Calculated properties

r2SCAN predicts that FeTiN2 (space group P4/mmm) has a V/N of 9.4 Å^3/atom.
r2SCAN gives CdMgAgTlSe4 (space group I-4) (non-spin-polarized) a V/N of 28.4 Å^3/atom.
HSE06 gives Mg3K3H2F7 (space group P4/mmm) a V/N of 12.9 Å^3/atom.
r²SCAN+U gives Pd3NiCdO8 (space group R-3m) a V/N of 12.5 Å^3/atom.
Experiment gives Pd (Fm-3m) a volume of 14.75 Å³/atom (diffraction). r2SCAN predicts that Pd (non-spin-polarized) has a V/N of 14.9 Å^3/atom.
r²SCAN+rVV10 gives Mg22Li2N7F25 (space group Amm2) a V/N of 10.5 Å^3/atom.
r²SCAN+rVV10 predicts that Zr3Cu4Te6 (space group C2/m) has a V/N of 24.4 Å^3/atom.
r2SCAN predicts that AlBe2AgS4 (space group I-4) has a V/N of 17.5 Å^3/atom.
r2SCAN gives Sc4SeS4 (space group C2/m) a V/N of 20.3 Å^3/atom.
r2SCAN predicts that Pt2RhNi3 (space group Cmmm) has a V/N of 12.9 Å^3/atom.
r2SCAN predicts that Sc2Ca6O9 (space group P-3m1) has a V/N of 12.9 Å^3/atom.
r²SCAN+rVV10 gives SnCaN2 (space group Pna21) a V/N of 16.3 Å^3/atom.
r2SCAN predicts that Cd3Si2I6F8 (space group P-3) has a V/N of 29.2 Å^3/atom.
In experiments on Co3B (Pnma), the volume is 9.54 Å³/atom (diffraction). r2SCAN gives Co3B (space group I-4) a V/N of 9.2 Å^3/atom.
r²SCAN+rVV10 predicts that InScBa2TeSe4 (space group Cmc21) has a V/N of 29.8 Å^3/atom.
r2SCAN gives In8Ge7O28C (space group Cm) a V/N of 12.5 Å^3/atom.
r²SCAN+rVV10 predicts that KSc12Te15 (space group P-62m) has a V/N of 29.7 Å^3/atom.
r2SCAN gives BaK2Ge4B14N14 (space group P3) a V/N of 15.7 Å^3/atom.
r2SCAN gives In3Hf5 (space group P63/mcm) a V/N of 22.1 Å^3/atom.
r2SCAN predicts that Ca2TeO5 (space group Pnma) has a V/N of 12.9 Å^3/atom.
r2SCAN predicts that Cr2Mn2MgTe5 (space group P63/mmc) has a V/N of 24.3 Å^3/atom.
r²SCAN+rVV10 predicts that TcTe7S4O27Cl (space group P1) has a V/N of 15.0 Å^3/atom.
r2SCAN predicts that MnAl7Nb8O31F (space group Pm) has a V/N of 12.0 Å^3/atom.
r²SCAN+rVV10 gives MoTaAlO6 (space group P21/c) a V/N of 10.5 Å^3/atom.
r2SCAN gives CuHoO2 (space group R-3m) a V/N of 15.0 Å^3/atom.
r²SCAN+rVV10 predicts that MgB2S4 (space group P42/m) has a V/N of 22.9 Å^3/atom.
r2SCAN gives AlLiC (space group F-43m) a V/N of 9.8 Å^3/atom.
HSEsol predicts that LaYMgO4 (space group I4mm) has a V/N of 13.1 Å^3/atom.
r2SCAN gives ordered NiGa0.25Al0.75 (space group P6/mmm) a V/N of 13.8 Å^3/atom.
r2SCAN gives SnGaCo2Ge (space group P3m1) a V/N of 14.7 Å^3/atom.
In experiments on SiO2 (P3121), the volume is 12.58 Å³/atom (diffraction). r2SCAN predicts that SiO2 (space group I-42d) has a V/N of 14.9 Å^3/atom.
r2SCAN predicts that CaMg4O5 (space group C2/m) has a V/N of 10.2 Å^3/atom.